How well do first-principles methods describe PbZrO3 (Amm2)?

Volume: lab: 14.36 Å³/atom (diffraction) | calculated: PET-MAD-S 1.6+D3(BJ) (machine-learned potential) 14.5 Å³/atom; LAK 15.13 Å³/atom; SevenNet-l3i5 (machine-learned potential) 15.24 Å³/atom; HSE06 14.6 Å³/atom; r2SCANh 14.58 Å³/atom; r2SCAN+rVV10 14.52 Å³/atom; MACE-MPA-0+D3(BJ) (machine-learned potential) 14.95 Å³/atom; LDA 14.08 Å³/atom; r2SCAN+SOC 14.69 Å³/atom; r²SCAN 14.68 Å³/atom; PBE 15 Å³/atom; PBEsol 14.46 Å³/atom; PET-MAD-S 1.6 (machine-learned potential) 14.64 Å³/atom; AM05 14.5 Å³/atom